{"formula": "B7NP6", "sg": "I-4m2, #119", "xc": "r²SCAN", "hole effective mass mh* harmonically averaged over directions [m_0]": 0.301}
{"formula": "ScInN2", "sg": "P4/nmm", "xc": "GGA-PBEsol", "bulk elastic modulus [GPa]": 194}
{"formula": "Rb6OPo2", "sg": "P-3m1", "xc": "MS-B86bl", "volume [A^3/atom]": 42.7}
{"formula": "LaY3O4Br2I2", "sg": "I4mm", "xc": "SevenNet-l3i5+D3(BJ) (machine-learned potential)", "bulk elastic modulus [GPa]": 27}
{"formula": "Zn4S3Te", "sg": "Cm, #8", "xc": "GGA-PBEsol", "volume [A^3/atom]": 21.2}
{"formula": "ZrTa3C4", "sg": "Cmmm, #65", "xc": "r²SCAN", "electrical resistivity at 300 K [μΩ-cm]": 22.7}
{"formula": "NiAs-type BaO", "sg": "P63/mmc", "xc": "sX-LDA", "calculated energy band gap [eV]": 3.55, "experiment": "BaO (Fm-3m): band gap 3.95 eV"}
{"formula": "delafossite YCuO2", "sg": "R-3m, #166", "case": "-1% isotropic strain within the (11-20) plane", "xc": "r2SCAN+SOC", "volume [A^3/atom]": 15.1}